Calculated properties

Calculations on BeCP2 (I-42d, no. 122) with DFT-PBEsol yield a B0 of 43 GPa.

Calculations on ordered Sc0.6Ga0.4N (I-4m2, no. 119) with DFT-r2SCAN yield a volume per atom of 13.3 A^3/atom.

With DFT-r2SCAN, we obtain for B1 gallium nitride (+1.5% (110) biaxial strain) a volume per atom of 9.6 A^3/atom. When unstrained GaN (P63mc) is measured, the volume is 11.52 Å³/atom (diffraction).

With sX-LDA, we obtain for barium indium phosphide (BaInP) (P6_3/mmc, no. 194) (at the lattice parameters of BaAgP) a theoretical band gap of 0.00 eV.

With TPSS, we obtain for VW3S4Te4 (P3m1) (remark: doubtful: it includes the strain energy of another functional's geometry) a formation energy from the elements of -0.26 eV per atom.

With DFT-r2SCAN, we obtain for nickel telluride (NiTe5) (Cmmm, no. 65) (remark: doubtful) a DOS within ~0.2 eV of EF of 0.483 states/eV per atom.

With DFT-PBEsol, we obtain for Eu4MgIn3 intermetallic (R-3m, no. 166) a volume per atom of 29.1 A^3/atom.

With DFT-PBEsol, we obtain for Mg4LaZn intermetallic (Pmma, no. 51) a formation energy from the elements of -0.12 eV per atom.

Calculations on ZrAg2Ga intermetallic (Fm-3m, no. 225) with DFT-r2SCAN (remark: without LO-TO splitting) yield a highest-frequency Γ mode without LO–TO splitting of 171 cm-1.

Calculations on vanadium tin oxide (V3SnO8) (P2, no. 3) (biaxially strained by +2.25% in the (100) plane, cell otherwise fixed) with DFT-PBEsol yield a DOS within ~0.4 eV of EF of 0.452 states/eV per atom, a degree of spin polarisation around EF of 87.57 %, a maximum local spin moment of 1.197 μ_B, a total energy per atom referenced to zero strain of 14.03 meV per atom and a direction-averaged in-plane stress σip (positive for tension) of 9.880 GPa.

Calculations on molybdenum manganese iridium germanide (MoMnIrGe) (F-43m, no. 216) ([001] axis strained uniaxially by +2%) with DFT-PBEsol (remark: doubtful) yield a crystallographic density Dx of 12.56 g/cm³, a mean nearest-neighbour distance of 2.614 Å, a minimum distance from Ir to its nearest neighbors of 2.614 Å, a maximum first-shell bond length around iridium of 2.614 Å and a mean ε_trans of -0.712 %.

With DFT (LDA), we obtain for cesium indium bismuth hydride (CsInBiH) (P3m1, no. 156) a theoretical band gap of 0.15 eV.

With DFT-r2SCAN, we obtain for C18H16O2 (P2_1/c, no. 14) (remark: doubtful: it includes the strain energy of another functional's geometry) a formation energy from the elements of -0.16 eV per atom.

With EAM (force field), we obtain for AgAuAl intermetallic (Fmm2, no. 42) a volume per atom of 17.3 A^3/atom.

Calculations on calcium gallium germanide (CaGaGe) (P6_3/mmc, no. 194) (at the lattice parameters of CaGaPb) with DFT-r2SCAN yield a DOS within ~0.4 eV of EF of 0.230 states/eV per atom.

Calculations on IrPtNi4Al6 intermetallic (I4mm, no. 107) with DFT-r2SCAN yield a volume per atom of 12.6 A^3/atom.

With DFT-r2SCAN, we obtain for Pb4S2SeTe (R-3m, no. 166) (R-3m ordering, 20% unlike pairs) a CBM effective mass of 0.24 m₀.

Calculations on GaAgCl3Br (P1, no. 1) with DFT-r2SCAN yield a volume per atom of 29.8 A^3/atom.

With MACE-MPA-0 (machine-learned potential), we obtain for sodium gallium silicide (NaGaSi) (P4/nmm, no. 129) a lowest zone-center optical phonon frequency (negative if imaginary) of 80.99 cm-1.

Calculations on ZrGeO4 (I41/a) (-1.5% biaxial strain in the (001) plane) with DFT-r2SCAN (remark: doubtful) yield a mh* (harmonic average over directions) of 1.505 m₀.

With r2SCAN+D3(BJ), we obtain for C4Cl3CoO4Si (R3, no. 146) a volume per atom of 18.8 A^3/atom.

With r2SCAN-L, we obtain for gallium aluminum antimonide (Ga5Al2Sb7) (I-4m2, no. 119) (remark: doubtful: it includes the strain energy of another functional's geometry) a formation energy from the elements of -0.24 eV per atom.

Calculations on CsBaP (F-43m) with DFT-r2SCAN yield a volume per atom of 42.0 A^3/atom.

With DFT-HSE06, we obtain for Mg4BC (P-3m1, no. 164) (P-3m1 ordering, 100% unlike pairs) a DOS within ~0.4 eV of EF of 0.248 states/eV per atom.

With DFT-r2SCAN, we obtain for Pt4CoCuAl6 intermetallic (I4/mmm, no. 139) a lattice constant a of 4.310 Å, a lattice parameter c of 17.63 Å, a crystallographic density Dx of 10.79 g/cm³, a mean nearest-neighbour distance of 2.571 Å, a minimum distance from Al to its nearest neighbors of 2.547 Å and a maximum first-shell bond length around aluminum of 3.050 Å.

Calculations on niobium tungsten sulfide (NbW2S8) (P-3m1, no. 164) with HSE06+D3(BJ) yield a theoretical band gap of 0.00 eV.

Calculations on ordered CdSe0.5Te0.5 (P-4m2, no. 115) with CHGNet 0.3.0+D3(BJ) (machine-learned potential) yield a lowest zone-center optical phonon frequency (negative if imaginary) of 17.73 cm-1.

With r2SCANh, we obtain for gamma-gallium selenide (+1.5% strain along the [11-20] axis, no transverse cell relaxation) a theoretical band gap of 1.81 eV. Experiment gives unstrained GaSe (R3m) a band gap of 2.0 eV.

With DFT (LDA), we obtain for AuLi4 intermetallic (I4/m, no. 87) (remark: without LO-TO splitting) a highest-frequency Γ mode without LO–TO splitting of 461 cm-1.

With DFT-PBEsol, we obtain for Fe4Ir2GaSn intermetallic (P-4m2, no. 115) (at the lattice parameters of Fe4Ir2GaGe) a theoretical band gap of 0.00 eV.

Calculations on TiO2 (P6222) (started as P3221) with Buckingham (force field) yield a volume per atom of 21.4 A^3/atom. In experiments on TiO2 (P42/mnm), the volume is 10.41 Å³/atom (diffraction).

With GLLB-SC, we obtain for carbon ditelluride (Pbcn, no. 60) (remark: doubtful) a mh* (harmonic average over directions) of 0.501 m₀.